DFT results

We ran GGA-PBEsol on the B2 ScPt(111) surface in Pm-3m and found that its surface energy σ is 1.54 J/m2. We ran r²SCAN on HfRh2 in Cmmm and found that its cell volume per atom is 15.7 Å³/atom. When the (023) surface of SrGa2Te4 in Cccm is calculated with r²SCAN (remark: may be polar), the surface energy σ is 0.32 J/m2. We ran r²SCAN on Hf2ZrC2 in R-3m and found that its calculated density is 10.32 g/cm^3, its ΔE vs. competing phases is 45 meV atom⁻¹ and its total density of states (TDOS) at E_F is 0.50 per eV per atom. We ran HSE on NASICON-type NaTi2(AsO4)3 and found that its formation energy per atom is -2.01 eV/atom. When defect chalcopyrite ZnGa2S4 is calculated with an optimally tuned hybrid (PBE-based, with a spin-orbit correction), the calculated difference between the minimum direct gap and the fundamental gap with the optimally tuned hybrid functional is 0.00 eV. When the CsGaS2-mC16(010) surface in C2/c is calculated with r²SCAN, the ionization potential (IP) is 4.91 eV. We ran harmonic phonons in HSE06 (as a correction to r²SCAN's, with PBEsol+U's Born charges) on MgNiGe2O6 in C2/c and found that its HSE06-calculated single-axis √⟨u²⟩ of O at T = 298 K is 0.076 Å and its average O phonon frequency (HSE06) is 493 1/cm. We ran strained cells' stresses (r²SCAN+rVV10) on Si2BP in I-42d (temperature: 900, bands: hse06, carriers: electrons, doping: 19) and found that its input longitudinal modulus for the AMSET calculation is 268 GPa. When the (011) surface of VW3 in Immm is calculated with r²SCAN, the surface energy σ is 3.82 J/m2. When Ti3PbC2 in P63/mmc is calculated with Eliashberg theory (on r²SCAN's linear response, with PBEsol's spin-orbit correction), the Sommerfeld coefficient γ (r2SCAN, SOC-corrected where applicable) is 6.23 mJ/(mol K²), the anisotropic Eliashberg T_c (r2SCAN, with any spin-orbit correction) is 0.0 K, the λ_ep is 0.24, the isotropic Eliashberg T_c (r2SCAN, SOC-corrected where applicable) is 0.0 K, the electron–phonon coupling constant times mean square phonon energy (r2SCAN, including any spin–orbit correction) is 447 meV² and the electron-phonon-coupling-weighted log-average phonon energy is 30.7 meV. We ran r²SCAN on the Cu2ZnGeTe2S2(110) surface in Pmn21 and found that its surface energy σ is 0.25 J/m2. We ran r²SCAN on the Rh5InAl4(001) surface in P4/mmm and found that its workfunction is 3.79 eV. We ran r²SCAN on CdIn2GeN4 in I-42m and found that its incompressibility is 150 GPa. We ran r²SCAN on the Er2GeSi2(010) surface in Immm and found that its workfunction is 4.19 eV. We ran r²SCAN+rVV10 on the (102) surface of LaZn2PN4 in I-42m and found that its ionization potential (IP) is 4.28 eV. When Ag3MgF6 in P21/c is calculated with r²SCAN, the calculated density is 5.75 g/cm^3, the ΔE vs. competing phases is 28 meV atom⁻¹ and the cohesive energy of the solid is 3.55 eV/atom. We ran r²SCAN on the HoPdZn(11-21) surface in P-62m and found that its surface energy σ is 1.20 J/m2. When Ag3SnTe4 in I-42m is calculated with Boltzmann equation in r²SCAN+rVV10, the fraction of the phonon thermal conductivity carried by interband tunneling at 300 K (r2SCAN BTE) is 5.90 % and the average phonon linewidth-to-frequency ratio at 300 K from the Boltzmann transport equation with r2SCAN is 4.57 %. When KHf4Se8 in R-3m is calculated with G0W0@r²SCAN, the G0W0/r2SCAN relative band narrowing at E_F is -3 %, the occupied quasiparticle bandwidth from one-shot GW on r2SCAN is 0.31 eV and the quasiparticle renormalization factor Z at E_F from G₀W₀ on top of r²SCAN is 0.614. When perovskite KVF3 in Pm-3m is calculated with r²SCAN, the calculated density is 3.48 g/cm^3, the ΔE vs. competing phases is -17 meV atom⁻¹ and the cohesive energy of the solid is 4.72 eV/atom. When ecandrewsite (ZnTiO3) is calculated with a learned potential, on slabs that it relaxed and DFT didn't, the ⟨γ⟩_Wulff (MLIP-relaxed slabs, not DFT-relaxed) is 1.18 J/m2, the relative area of the predominant {hkl} family on the equilibrium crystal shape (ECS), from MLIP-optimized slabs without DFT reoptimization is 30 %, the Wulff shape flatness (MLIP-relaxed slabs, no DFT relaxation) is 1.63, the Wulff shape elongation (MLIP-relaxed slabs, no DFT relaxation) is 1 and the sphericity Ψ of the Wulff construction from slabs optimized with a machine-learned interatomic potential and not with DFT is 0.92. When Hf4MoN4 in I4/m is calculated with Ziman's formula (on r²SCAN's electron-phonon coupling, with PBEsol's spin-orbit correction), the temperature coefficient of the phonon-limited resistivity at 300 K (r2SCAN, with any spin-orbit correction) is 0.409 % per K. When Al2GeSe in I-42d is calculated with r²SCAN, the largest eigenvalue of κ_lat (r2SCAN, phonon BTE, T = 300 K) is 22.91 W/m·K. When the (011) surface of Zr3Mn4Ge4 in Immm is calculated with r²SCAN, the workfunction is 3.39 eV. We ran r²SCAN on monazite-type BiPO4 and found that its calculated VBM–CBM gap is 4.42 eV. Experimentally, it has a band gap of 4.49 eV (powder, diffuse reflectance). When SrMg3Ga2 in P6/mmm is calculated with r²SCAN, for the best-conducting or the mean polarisation, the lowest plasmon energy for the most conductive or the average polarisation is 11.43 eV. When TlHfSe2 in R-3m is calculated with r²SCAN+rVV10, from the Fermi surface, the mean plasma frequency is 3.97 eV. We ran HSE on ScInTe3 in R3m and found that its calculated VBM–CBM gap is 1.24 eV. We ran optB86b-vdW on LaIr5 in P6/mmm and found that its cell volume per atom is 17.8 Å³/atom. Measurements on LaIr5 (P6/mmm) find a volume of 17.68 Å³/atom (diffraction). We ran HSE on Os2Sn3 in Pbcn and found that its calculated smallest direct gap is 0.69 eV. When Rb2CrO3 in P21/m is calculated with r²SCAN+U, the highest magnetic moment on any atom is 1.42 μB, the saturation magnetisation μ_0M_s is 0.00 T and the magnetic energy difference ΔE = E_other − E_FM (lowest-energy other order) is -34 meV per magnetic atom.